Q: What does PBEsol give for SnY2N2 (space group I4/mmm, tetragonal)?
A: The formation energy per atom is -1.32 eV atom⁻¹.

Q: What does PBEsol give for SnCaTe2 (space group P4/mmm, tetragonal)?
A: The cell volume per atom is 31.3 Å³ per atom.

Q: What does PBEsol give for Sn2GaMgBa (space group I-4m2, tetragonal)?
A: The calculated band-gap energy is 0.00 eV.

Q: What does HSE06+BSE give for Ba2FeTaO6 (barium iron tantalate) (space group Fm-3m, cubic) (remark: not the ground state)?
A: The binding energy E_bind of the lowest momentum-direct exciton is 0.485 eV and the 589 nm refractive index with excitonic contributions included is 2.280.

Task: estimate the PET-OMat-S (machine-learned potential) result for ZnNiLa2 (space group Amm2, orthorhombic) (at 6 GPa).
Answer: cell volume per atom 22.5 Å³ per atom

Q: What does PBEsol give for GaRu3Sc2 (space group Cmmm, orthorhombic)?
A: The wavenumber of the lowest-lying optical phonon at the Brillouin zone centre (negative if imaginary) is 103.3 1/cm, the electron-phonon coupling constant λ is 0.425 and the conduction-electron mean free path at 300 K is 5.920 nm.

Task: estimate the r2SCAN+rVV10 result for RhW (space group P4/mmm, tetragonal).
Answer: cell volume per atom 14.5 Å³ per atom

Task: estimate the HSE06 result for In2Al2N2PAs (space group Pmm2, orthorhombic) (+2% biaxial strain in the (100) plane).
Answer: wavenumber of the lowest-lying optical phonon at the Brillouin zone centre (negative if imaginary) 87.00 1/cm

Task: estimate the r2SCAN+rVV10+SOC result for Ir2RhTa (space group P4/mmm, tetragonal).
Answer: cell volume per atom 14.6 Å³ per atom

Task: estimate the HSE06 result for AuZr2 (space group C2/m, monoclinic).
Answer: calculated band-gap energy 0.00 eV

Q: What does PBEsol give for AcLuS3 (space group Cmcm)?
A: The cell volume per atom is 23.9 Å³ per atom.

Task: estimate the PBEsol result for monoclinic WO3 (space group P21/c) (at 5 GPa).
Answer: cell volume per atom 12.1 Å³ per atom
When WO3 (P21/c) at ambient pressure is measured, the volume is 13.22 Å³/atom (diffraction).

Task: estimate the PBEsol result for AlRuMo4N2 (space group P-6m2, hexagonal).
Answer: cell volume per atom 12.4 Å³ per atom

Q: What does PBEsol give for AlInPAs (space group Pmm2, orthorhombic) (-0.75% uniaxial strain along [001])?
A: The cell volume per atom is 24.0 Å³ per atom.

Q: What does r2SCAN+SOC give for PtIr3Mo4 (space group Cmm2, orthorhombic)?
A: The DOS within ~0.2 eV of EF is 0.557 states/eV per atom.

Q: What does HSE06 give for Ti3W4 (space group R3m, rhombohedral)?
A: The calculated band-gap energy is 0.00 eV.

Q: What does BEEF-vdW give for 1T-hafnium disulfide (-4.5% uniaxial strain along [11-20], other dimensions held)?
A: The calculated band-gap energy is 0.82 eV.
As measured, unstrained HfS2 (P-3m1) has a band gap of 1.96 eV.

Q: What does LAK give for Rh4TiZrHf6 (space group I4mm, tetragonal) (remark: doubtful: it includes the strain energy of another functional's geometry)?
A: The formation energy per atom is -0.60 eV atom⁻¹.

Task: estimate the mBJ result for AuAg2Na3C6 (space group C2/m, monoclinic).
Answer: average electron effective mass 0.40 m_e

Task: estimate the HSE06 result for SrAl2HfO6 (space group R3).
Answer: wavenumber of the lowest-lying optical phonon at the Brillouin zone centre (negative if imaginary) 149.9 1/cm

Task: estimate the HSE06+BSE result for BaHfP2O8 (space group C2/m).
Answer: binding energy E_bind of the lowest momentum-direct exciton 1.333 eV, spectral position of the lowest-energy bright exciton 5.671 eV and 589 nm refractive index with excitonic contributions included 1.771

Task: estimate the r²SCAN result for LaHgHfP3 (space group P21/m) (remark: without LO-TO splitting).
Answer: highest phonon wavenumber at q = 0 (without LO–TO splitting) 359 1/cm

Task: estimate the HSEsol result for AgRhMo (space group Imm2, orthorhombic).
Answer: calculated band-gap energy 0.00 eV

Task: estimate the r²SCAN result for W2S3O3 (space group C2/m, monoclinic).
Answer: DOS within ~0.4 eV of EF 0.133 states/eV per atom and largest normal-mode wavenumber at the simulation cell's Brillouin-zone center 846.0 1/cm

Task: estimate the PBEsol result for Ga2Au2Y (space group I4/mmm, tetragonal).
Answer: cell volume per atom 19.3 Å³ per atom

Q: What does HSE06 give for Ag2BaSiSe4 (space group I-42m, tetragonal) (+1.5% biaxial strain in the (001) plane, other dimensions held) (remark: without LO-TO splitting)?
A: The highest phonon wavenumber at q = 0 (without LO–TO splitting) is 409 1/cm.

Q: What does BEEF-vdW give for chalcopyrite CuGaTe2 (space group I-42d)?
A: The wavenumber of the lowest-lying optical phonon at the Brillouin zone centre (negative if imaginary) is 52.37 1/cm.

Task: estimate the r2SCAN-L result for hexagonal Mn3Ge (space group P63/mmc) (+2.4% biaxial strain in the (0001) plane).
Answer: DOS within ~0.2 eV of EF 0.686 states/eV per atom, spin polarization near the Fermi level -6.04 % and highest spin magnetic moment among all atomic sites 3.315 μ_B
Experiment gives unstrained Mn3Ge (hexagonal, breathing kagome, P63/mmc) an ordered moment of 2.2 μB (for Mn, 10 K, polarized neutron diffraction).

Task: estimate the r²SCAN result for HgCd3STe3 (space group P3m1, trigonal) (-1.5% uniaxial strain along [11-20]).
Answer: average lateral strain 0.507 %

Task: estimate the HISS result for B2 PdMn (space group Pm-3m, cubic) (-2% biaxial strain in the (110) plane) (remark: not the ground state; doubtful).
Answer: strain energy 5.383 meV atom⁻¹

Q: What does PET-MAD-S 1.6 (machine-learned potential) give for PbSnSr2Si (space group Pm, monoclinic)?
A: The cell volume per atom is 30.9 Å³ per atom.

Q: What does LDA give for Ge2Zn3O5 (space group Cm, monoclinic)?
A: The average electron effective mass is 0.60 m_e.